DFT results

Calculations on InSbCl6 [No. 149] with PET-MAD-S 1.6+D3(BJ) (machine-learned potential) yield a C44 of 2.28 GPa and a ν (Hill average) of 0.315.

Calculations on SrSnO3 (strontium stannate) [No. 167] with GGA-PBEsol yield a V/N of 13 Å³/atom. Measurements on SrSnO3 (Pnma) find a volume of 13.13 Å³/atom (diffraction).

Calculations on ZnAgSr2 [No. 38] with r2SCAN+D3(BJ) yield a V/N of 31 Å³/atom.

Calculations on RuV2Ti [No. 216] (at 9 GPa) with r²SCAN yield a V/N of 13 Å³/atom.

Calculations on HfSe2 (hafnium diselenide) [No. 166] with rev-vdW-DF2 yield a lowest optical phonon frequency at Γ (imaginary shown as negative) of 90.47 1/cm, an isotropic average of the lattice thermal conductivity tensor at room temperature of 7.230 W/(m·K), a 300 K lattice thermal conductivity (LTC) transverse to the c axis of 9.995 W/(m·K), a κL,c(300 K) of 1.702 W/(m·K) and an orientation-averaged phonon thermal conductivity at room temperature for isotopically pure material of 7.289 W/(m·K).

Calculations on Si3GeS4Se4 [No. 1] with DFT-LDA yield an enthalpy of formation of -0.5 eV per atom.

Calculations on PbZnBeTe3 [No. 9] with SCAN+rVV10 (remark: doubtful: it includes the strain energy of another functional's geometry) yield an enthalpy of formation of -0.3 eV per atom.

Calculations on Pt5Os [No. 65] with r²SCAN (remark: without LO-TO splitting) yield a top zone-centre optical mode of 188 1/cm.

With rev-vdW-DF2, we obtain for Pd2V3 [No. 139] a DOS near EF (about ±0.4 eV) of 0.911 states/eV per atom.

Calculations on K5RbP2 [No. 156] with HSE (remark: without LO-TO splitting) yield a top zone-centre optical mode of 173 1/cm.

With rev-vdW-DF2, we obtain for RuSi4P4 [No. 1] a calculated direct band gap of 1.696 eV.

Calculations on IrNaCs2O6 [No. 225] with MACE-MPA-0+D3(BJ) (machine-learned potential) yield a polycrystalline longitudinal elastic wave velocity vl of 3.014 km/s, a shear sound speed (polycrystalline) of 1.251 km/s and a Debye temperature from elastic constants of 164.6 K.